DFT results

Calculations on tetragonal MoZnSr2O6 (space group I4/m) with r2SCAN (remark: doubtful) yield an orientationally averaged effective hole mass (harmonic average) of 0.818 m_0.
Calculations on cubic MgAg (space group Pm-3m) with MACE-MPA-0 (machine-learned potential) yield a formation energy per atom of -0.25 eV/atom. Measurements on MgAg (Pm-3m) find a formation enthalpy of -36.9 kJ/mol, or -0.191 eV per atom (at 273 K, by solution calorimetry).
Calculations on NiSn4 (space group Ccce) with PBEsol yield a formation energy per atom of -0.17 eV/atom.
Calculations on SrBaHfTiO6 (space group P4/mmm) (on the lattice of SrBaHfZrO6) with HSE03 yield a computed bandgap of 2.68 eV.
Calculations on tetragonal Pd3Co2Si10 (space group I4/mmm) with SevenNet-l3i5 (machine-learned potential) (remark: doubtful: it relaxed to a cell whose proportions differ from the given one's by over 8%) yield a volume per atom of 14.8 Å3/atom.
With EAM (force field), we obtain for Ta2WMo2 (space group Fmmm) (+1.6% uniaxial strain along [001]) a volume per atom of 16.6 Å3/atom.
With RPBE+D3, we obtain for gallium phosphide (GaP) an arithmetic mean of the Voigt and Reuss shear moduli of 49.16 GPa, a Young's modulus (Voigt–Reuss–Hill average) of 122.8 GPa, a C11 of 126.0 GPa, a C12 of 59.17 GPa and a C44 of 63.66 GPa. In the lab, it shows a shear modulus of 56.5 GPa, a Young's modulus of 142 GPa, a C11 of 140.5 GPa (zinc blende, 300 K), a C12 of 63 GPa (zincblende) and a C44 of 70.3 GPa (298 K).
With PBE, we obtain for MnCoPdNi (space group Pmm2) a longest center-to-vertex distance in the Pd coordination polyhedron of 2.732 Å.
With PBEsol, we obtain for monoclinic cobalt monogermanide (biaxially strained by +2.4% in the (001) plane) a volume per atom of 13.3 Å3/atom.
With SevenNet-0 (machine-learned potential), we obtain for orthorhombic TaHfSi4 (space group Pmma) a volume per atom of 15.8 Å3/atom.
Calculations on rhombohedral GeSc2Te4 (space group R3m) with rev-vdW-DF2 yield a volume per atom of 28.9 Å3/atom.
With PBE, we obtain for orthorhombic ordered Hf0.75Zr0.25 (space group Pmm2) (biaxially strained by -2.4% in the (010) plane) a density of states within about 0.2 eV of the Fermi energy of 0.847 states/eV per atom and an average vF of 3.063 10⁵ m/s.
Calculations on tetragonal manganese(II) oxide (MnO) (space group I-4m2) with PBE yield a net spin moment of 0.00 μB per atom.
With LDA, we obtain for hexagonal GaInCd2O5 (space group P63/mmc) (remark: doubtful: the gap is so narrow that the bands may be crossed or inverted) a computed bandgap of 0.09 eV.
With SevenNet-l3i5 (machine-learned potential), we obtain for Ag2Mg2CO (space group R3m) (-0.8% biaxial strain in the (0001) plane) a volume per atom of 15.9 Å3/atom.
With TPSS, we obtain for cubic ordered Hf0.5Ti0.5 (space group Pm-3m) (remark: doubtful: it includes the strain energy of another functional's geometry) a formation energy per atom of 0.14 eV/atom.